Simulation summary

HSE06 predicts that AuKRbAs [P21/m, no. 11] has a calculated smallest direct gap of 1.607 eV.

PBEsol gives ordered In0.4Ga0.4Al0.2As [I-4m2, no. 119] a ΔE_f of -0.3 eV/atom.

PBEsol predicts that CuCaB [P-6m2, no. 187] (remark: doubtful) has a mean magnitude of the group velocity on the Fermi surface of 4.724 10⁵ m/s and a c-axis resistivity–mean free path product of 16.72 10⁻¹⁶ Ω m².

r2SCAN gives ordered Ba0.75Sr0.25GaSi [P-6m2, no. 187] (-0.75% strain applied along the [0001] axis) a mean atomic volume of 26 Å³/atom.

PBEsol predicts that AlGaB3N5 [R3m, no. 160] has a bulk modulus K of 270 GPa.

r2SCAN predicts that ordered InSe0.5S0.5 [R3m, no. 160] (remark: without LO-TO splitting) has a highest optical phonon frequency at Γ of 217 cm^-1.

r2SCAN gives ordered Ba0.25Sr0.75AgSb [C2/m, no. 12] a mean atomic volume of 29 Å³/atom.

MGGAC predicts that RbPtO6I [P312] (-1.6% biaxial strain in the (11-20) plane) has a calculated band gap of 3.0 eV.

HISS predicts that ordered In0.5Ga0.5As0.5P0.5 [P-4m2, no. 115] (under uniaxial strain of +1.5% in the [001] direction, other dimensions fixed) has a minimum optical phonon frequency ω_min at the Γ point (imaginary modes negative) of 59.57 cm^-1.

r2SCAN gives ScGe [Cmcm, no. 63] a lattice parameter along the a axis of 4.008 Å, a b lattice parameter of 10.09 Å, a unit-cell edge length c of 3.770 Å, a D_calc of 5.124 g cm⁻³, a mean nearest-neighbour (NN) spacing of 2.687 Å and a shortest center-to-vertex distance in the Sc coordination polyhedron of 2.761 Å. In experiments on it, a = 4.007, b = 10.06, c = 3.762 Å (powder, diffraction, on the paper's own axes).

WC predicts that Zn5CdS4Se2 [P3m1, no. 156] has a mean atomic volume of 21 Å³/atom.

PBEsol+D3(BJ) predicts that ordered Mg0.75Hg0.25S0.75Te0.25 [Pmm2, no. 25] has a CBM effective mass of 0.17 mₑ.